DFT results

r2SCAN meta-GGA predicts that pyrochlore-type scandium disilicate (biaxial ε∥ = -1%, (111) plane) has a ΔE vs. the undeformed cell of 2.928 meV/atom and an average in-plane stress (tensile positive) of -5.233 GPa. HSE06 hybrid DFT gives rhombohedral KBe2BO3F2 (No. 155) (biaxial ε∥ = -0.75%, (10-10) plane) a calculated lowest direct band-gap energy E_dir of 8.188 eV. Experimentally, unstrained KBe2BO3F2 (R32) has an optical gap of 8.45 eV (UV absorption edge).